First-principles data

Within HSE06 hybrid DFT, Ni7W [P-6m2, No. 187] (remark: doubtful: a missing or small moment may come from starting with too little spin, or none) is found to have a bulk modulus B of 240 GPa.
Heusler GaCo2Fe was studied in DFT (PBEsol), where its ΔH_f equals -0.25 eV/atom. Experiment gives it a formation enthalpy of -103 kJ/mol (give or take 0.027, at 298 K, by direct synthesis calorimetry).
Within PET-OMat-S (machine-learned potential), Ga4In3P3As4 [R3m, No. 160] is found to have a lowest Γ-point phonon frequency excluding acoustic modes (imaginary reported as negative) of 29.74 cm-1.
C10H8Br2Cl2N2Pd [P-1, No. 2] (P = 1 GPa) was studied in TASK, where its calculated min. direct gap equals 2.924 eV.